Calculated properties

crystal, space group, system, functional, result, expt.
chalcopyrite ZnGeP2, -, -, TASK, theoretical minimum direct energy gap 2.188 eV, "smallest direct gap 2.37 eV (chalcopyrite, 300 K, A transition, pseudodirect material)"
Ca4MgTe5, "R-3m, no. 166", external pressure of 3 GPa, GW (G0W0 from PBE), theoretical minimum direct energy gap 3.412 eV, -
In3Al3Se2Te4, "Cm, no. 8", -, HSE06+D3, theoretical minimum direct energy gap 1.938 eV, -
CsRbPtH4, "I-4m2, no. 119", under uniaxial strain of +2% in the [100] direction, r2SCAN0, theoretical minimum direct energy gap 4.595 eV, -
CO2, Pbcn, at 2 GPa, optB88-vdW, theoretical minimum direct energy gap 6.655 eV, -
ordered Ga0.4Al0.6As0.2Sb0.8, "Cm, no. 8", -, hybrid DFT (HSE06), theoretical minimum direct energy gap 1.127 eV, -
Pb3Be3S2Se4, "Cm, no. 8", "uniaxial [010] strain of +1.5%, laterally clamped", hybrid DFT (HSE06), theoretical minimum direct energy gap 1.997 eV; median photon energy of the optical transitions 5.236 eV, -
NaLiZnO2, "P3m1, no. 156", "uniaxial [0001] strain of -3.6%, laterally clamped", HSEsol, theoretical minimum direct energy gap 3.418 eV; hole effective mass (harmonic mean over directions) 1.093 m_e, -
CdHgZnS3, "P3m1, no. 156", -, DFT (LDA), theoretical minimum direct energy gap 0.384 eV, -
75R-SiC, R3m, -, MS-B86bl, theoretical minimum direct energy gap 3.274 eV, "SiC (cubic, F-43m): smallest direct gap 6.0 eV (300 K)"
orthorhombic-I ZrO2, Pbca, -, evGW0@PBEsol, theoretical minimum direct energy gap 5.670 eV, "ZrO2 (monoclinic, P21/c): smallest direct gap 5.3 eV (electron energy loss spectroscopy)"
Zn3Al2S5Se, "R3, no. 146", -, r2SCANh, theoretical minimum direct energy gap 3.510 eV, -